First-principles data

VCrPt4 [Pmmm], -1.5% uniaxial strain along [010]
functional: hybrid DFT (HSE06)
remark: doubtful: the cells may be in different spin or electronic states, so their differences needn't come from the stated change
volume: 15 Å³/atom

orthorhombic aluminum hydride [Immm, orthorhombic]
functional: N12
computed band gap: 2.2 eV
experimental value: AlH3 (R-3c): optical gap 3.72 eV (powder, UV-vis diffuse reflectance absorption edge)

monoclinic O8Si3Sn [P2/m, monoclinic]
functional: DFT (PBEsol)
bulk modulus: 264 GPa

Mg2STe [I-42d]
functional: DFT (r2SCAN)
mean electronic relative permittivity: 4.512
long-wavelength refractive index (mean over directions): 2.124
birefringence (extraordinary less ordinary index): 0.006

Mg3SSe2 [P3m1]
functional: r²SCAN-L
volume: 25 Å³/atom

trigonal C2Ga2Mo3Ti [P3m1, trigonal]
functional: SevenNet-l3i5 (machine-learned potential)
elastic constant C44: 69.96 GPa
Poisson's ratio (Hill average): 0.340
longitudinal speed of sound in a polycrystal: 5.944 km/s
transverse speed of sound in a polycrystal: 2.926 km/s
elastic Debye temperature: 410.6 K

MgAg2GeSe4 [I-42m]
functional: DFT (PBEsol)
remark: without LO-TO splitting
top optical phonon: 278 cm-1

Y2LuInO [P4/mmm], at 15 GPa
functional: DFT (LDA)
density of states within about 0.2 eV of the Fermi level: 0.471 states/eV per atom

monoclinic AuLaSe2 [C2/m, monoclinic]
functional: DFT (r2SCAN)
lowest optical phonon at the zone centre (negative if imaginary): 42.83 cm⁻¹
mean electronic relative permittivity: 6.983
long-wavelength refractive index (mean over directions): 2.643

La4Te2Se2H3F [Cm]
functional: DFT (r2SCAN)
mean electron mass: 0.36 m_e

tetragonal Co2GaTi3 [P4/mmm, tetragonal]
functional: MACE-MPA-0 (machine-learned potential)
lowest optical phonon at the zone centre (negative if imaginary): 67.72 cm⁻¹

triclinic Cd6S2SeTe3 [P1, triclinic]
functional: hybrid DFT (HSE06)
energy of formation: -0.6 eV/atom